| formula | space group | system | method | remark | CBM depth below vacuum [eV] | observed |
|---|---|---|---|---|---|---|
| orthorhombic Ag₂TeS₂Se(010) slab | Cmc2₁, orthorhombic | 12.6 Å thick film | optB88-vdW | - | 4.4 | - |
| rhombohedral NbRbCl₆(112̄0) slab | R3̄, rhombohedral | 4.7 Å thick film | r2SCAN | - | 5.1 | - |
| Hf₅S₈Se₂ | - | neutral Se on the S site (Se_{S}) (site 2 of 4) in a sheet, 30-atom supercell | HSE12s | - | 4.9 | - |
| monoclinic ZrHfS₂Se₂ | C2/m, monoclinic | 2D form, N = 2 layers | r2SCAN+D3(BJ) | - | 5.2 | - |
| orthorhombic PtGeS(100) slab | Pca2₁, orthorhombic | 11.7 Å thick film | r2SCAN | - | 5.0 | - |
| CsInBr3 | P-1 | (010) surface, 15.0 Å film | LDA | - | 3.3 | - |
| tetragonal SnZn₂SiAs₄(100) slab | I4̄2m, tetragonal | 11.4 Å thick film | HSE06 | - | 4.5 | - |
| SbSeCl | - | Br substituting for Cl in a sheet, 1 in 12 | HSE06 | doubtful | 4.4 | - |
| rhombohedral gallium telluride (GaTe) | R3̄m, rhombohedral | 2D form, N = 3 layers | HSE06+D3 | - | 3.8 | - |
| cubic cuprous oxide (Cu₂O) | Pn3̄m, cubic | (311) face, 3.8 Å thick film | r2SCAN | - | 4.3 | Cu2O (cuprite, Pn-3m): electron affinity = 3.2 eV |
| trigonal Zn₂SrF₆(112̄0) slab | P3̄1m, trigonal | 5.3 Å thick film | r2SCAN+D3(BJ)-ATM | - | 2.9 | - |
| Sb₄SeTe₅ | - | neutral Te vacancy (V_{Te}) (site 2 of 3) in a sheet, 20-atom supercell | r2SCAN+rVV10 | doubtful | 4.4 | - |